DFT results

Crystal & Symmetry & Case & Functional & Remark & Result & lab value \\
\hline
AlInGaN3 & I4mm & - & SevenNet-l3i5 (machine-learned potential) & - & heat of formation -0.23 eV per atom & - \\
rutile chromium dioxide & P4_2/mnm & - & GGA-PBEsol & - & V/N 9.3 Å^3/atom & volume 9.50 Å³/atom (diffraction) \\
phosphorus & Cmce & at 1 GPa & optB86b-vdW & - & V/N 18.4 Å^3/atom & P (Cmce) at ambient pressure: volume 19.03 Å³/atom (293 K, diffraction) \\
ordered Sn0.5Ge2.5N4 & R-3m & -2.4% biaxial strain in the (11-20) plane, other dimensions held & r²SCAN & - & average nearest-neighbor distance 1.905 Å; shortest Ge–neighbor distance in the first coordination shell 1.849 Å; largest Ge–ligand distance in the first coordination shell 2.015 Å & - \\
Sc3Al2InN6 & C2/m & - & GGA-PBEsol & doubtful & average ε∞ 9.302 & - \\
Li3BiS3 & R3c & at 10 GPa & PW91 & - & theoretical Eg^dir 2.362 eV & - \\
Ba2SrO3 & P-3m1 & at 1 GPa & SevenNet-l3i5 (machine-learned potential) & - & V/N 20.3 Å^3/atom & - \\
ordered Cd0.8Hg0.2S & Imm2 & +3% biaxial strain in the (001) plane, other dimensions held & HSE06+D3(BJ) & - & theoretical electronic band gap 1.59 eV & - \\
MgZr2N3Br & P4/mmm & on the lattice of MgZr2N3I & optB86b-vdW & - & density of electronic states g(E) within roughly 0.2 eV on either side of the Fermi level 0.256 states/eV per atom & - \\
Zn2SeTe & P3m1 & - & GGA-PBE & without LO-TO splitting & maximum zone-center phonon frequency (no LO-TO splitting) 199 cm⁻¹ & - \\
rock-salt zirconium nitride & - & - & GGA-PBE & - & compression modulus 253 GPa & bulk modulus 248 GPa \\
TiCrC2 & R-3m & -3.6% uniaxial strain along [0001] & GGA-PBEsol & - & V/N 8.8 Å^3/atom & - \\
ordered Sb2Se1.5Te1.5 & - & ultrathin sheet & LDA & - & ionisation energy 5.19 eV & - \\
vanadium disulfide & - & ultrathin sheet, +1.5% uniaxial strain along a shortest lattice vector, other dimensions held & GGA-PBEsol & - & work function 6.00 eV & - \\
ordered LiCl0.2Br0.8 & I4/mmm & - & PBEsol+D3 & - & frequency of the lowest Γ-point optical mode (negative values denote imaginary frequencies) 54.25 cm⁻¹ & - \\
1T-TaSe2 & P-3m1 & on the lattice of HfSe2 & LDA & - & density of electronic states g(E) within roughly 0.2 eV on either side of the Fermi level 0.729 states/eV per atom; avg. Fermi velocity vF 3.937 10⁵ m/s & - \\
ZrMoSi4 & P2 & - & r²SCAN & - & shortest Zr–neighbor distance in the first coordination shell 2.636 Å; largest Zr–ligand distance in the first coordination shell 3.308 Å & - \\
Mg2AuAgZn2 & P-6m2 & - & SevenNet-l3i5 (machine-learned potential) & - & heat of formation -0.27 eV per atom & - \\
BeHgF3 & Pm-3m & - & GGA-PBEsol & - & theoretical electronic band gap 0.00 eV & - \\
cubic perovskite strontium titanate & - & -4.5% biaxial strain in the (111) plane & HSE06 & - & theoretical Eg^dir 3.449 eV & unstrained SrTiO3 (cubic perovskite, Pm-3m): smallest direct gap 3.75 eV \\
LiGaGe & P6_3mc & +1% biaxial strain in the (0001) plane & GGA-PBE & - & theoretical electronic band gap 0.00 eV & - \\
BiSbS3 & - & ultrathin sheet & PET-OMat-S (machine-learned potential) & - & heat of formation -0.28 eV per atom & - \\
GeS & - & sheet & rev-vdW-DF2 & - & ionisation energy 5.28 eV & - \\
tungsten disulfide & Pa-3 & - & rev-vdW-DF2 & - & density of electronic states g(E) within roughly 0.4 eV on either side of the Fermi level 1.030 states/eV per atom; E − E(R-3m) 372.5 meV per atom & - \\